DFT results

BiZr2O2 (I4/mmm) by r²SCAN → elastic constant C11 267 GPa, elastic constant C12 97.2 GPa, elastic constant C13 82.3 GPa, elastic constant C33 231 GPa, elastic constant C44 60.6 GPa, elastic constant C66 75.0 GPa
CuBe2GaTe4 (I-42m) by r2SCAN+rVV10 → Bader partial charge averaged over Cu sites 0.19 e, Bader partial charge averaged over Be sites 1.54 e, Bader partial charge averaged over Ga sites 0.69 e, Bader partial charge averaged over Te sites -0.99 e
CaLaN (P4/nmm) by r2SCAN+rVV10 → L* (CIELAB colour) 57, redness (a*) 19, b* value 8, chroma C* 21
La2Pt4AuAl3 (P-4m2) by r²SCAN → volume 19.7 Å³ per atom
La2YPt9 (R-3m) by r²SCAN → occupation n_5d per Pt atom 8.9, occupied Pt 5d band centre relative to EF -3.43 eV
Rh5Ir2Pt5 (C2/m) by r²SCAN → ε′(633 nm) -31, imaginary part of the relative permittivity at 633 nm 29
HfCoNiCu (Pmmm) by r²SCAN → Bader partial charge averaged over Hf sites 1.54 e, Bader partial charge averaged over Co sites -0.59 e, Bader partial charge averaged over Ni sites -0.58 e, Bader partial charge averaged over Cu sites -0.37 e
Ti8RhPd3 (P4/mmm) by r²SCAN → ε′(633 nm) -4.2, imaginary part of the relative permittivity at 633 nm 30
Mg4RhPd3 (R-3m) by r²SCAN → average Bader volume per Mg atom 5.4 Å3, average Bader volume per Rh atom 26.0 Å3, average Bader volume per Pd atom 25.0 Å3
HfPtAl5 (P4/mmm) by r²SCAN → bandgap calculated with spin–orbit coupling (SOC) 0.00 eV
SrPd (P63/mmc) by r²SCAN → Bader partial charge averaged over Sr sites 1.29 e, Bader partial charge averaged over Pd sites -1.29 e
C2H6NI2 (P-1) by r2SCAN+rVV10 → volume 14.2 Å³ per atom; vs experimental value: volume 14.74 Å³/atom (295 K, diffraction)
La6OsO12 (R-3) by r2SCAN shifted to the HSE06 gap → calculated blueshift of the absorption onset from the bandgap 0.06 eV, optical absorption edge at 10 μm⁻¹ (direct transitions only) 3.38 eV, direct absorption coefficient at 589 nm 0.00 per μm, ideal solar cell efficiency for a 0.5 μm thick absorber with direct absorption only 11.5 %
La6OsPt2Cl3 (C2/m) by r2SCAN+rVV10 → absorption cross section per unit volume of a small sphere in water from 400 to 700 nm 15 μm²/μm³, absorption cross section per unit volume of a small sphere in water from 700 to 1350 nm 11 μm²/μm³
AgHgNpCl6 (P312) by r2SCAN+rVV10 → n-type DOS effective mass 0.29 mₑ, conduction band effective density of states Nc at 300 K 4e+18 per cm³, energy offset of the next same-spin conduction band 2.06 eV, energy separation to the opposite-spin conduction band minimum 0.12 eV, mh 8.8 mₑ, density of states effective mass of holes 6.9 mₑ
HfRh5P (P4/mmm) by r²SCAN → shear modulus 109 GPa, elastic modulus 284 GPa, ν 0.30, mass density 11.8 g/cc, bulk modulus −V(∂P/∂V) 241 GPa, universal anisotropy 0.33
Cs2ScGaS4 (Fddd) by r2SCAN+rVV10 → formation energy -1.56 eV per atom
Rh6IrCu (C2/m) by r²SCAN → Bader partial charge averaged over Rh sites -0.01 e, Bader partial charge averaged over Ir sites -0.14 e, Bader partial charge averaged over Cu sites 0.22 e
BaAg2OsCl8 (P-1) by r2SCAN+rVV10 → effective hole mass 7° away from the [10−1] direction 3.5 mₑ, effective hole mass 14° away from the [1−11] direction 7.0 mₑ, hole effective mass at 15° from the normal to the ac plane 17 mₑ
C6H20BGaO (P-1) by r2SCAN+rVV10 → calculated VBM–CBM gap 6.09 eV
Ta3CAs (Cmcm) by r²SCAN → occupation n_4p per As atom 3.6, occupied As 4p band centre relative to EF -5.37 eV
HoRhZn (Pnma) by r²SCAN → L* (CIELAB colour) 80, redness (a*) 0.00, b* value 2, chroma C* 2
K2PbGeBr6 (R3) by r2SCAN+rVV10 shifted to the HSE06 gap → zero-frequency electronic refractive index 2.14, clamped-ion dielectric permittivity ε(∞) 4.57, refractive index n (λ = 589 nm) 2.35, long-wavelength birefringence 0.021, refractive-index anisotropy at 589 nm 0.036, optical absorption edge at 1 μm⁻¹ (direct transitions only) 2.41 eV
CaHgGa2Br8 (R-3) by r2SCAN+rVV10 shifted to the HSE06 gap → real part of the refractive index at 589 nm with the electric field perpendicular to c 1.97, refractive index along the c axis at 589 nm 2.00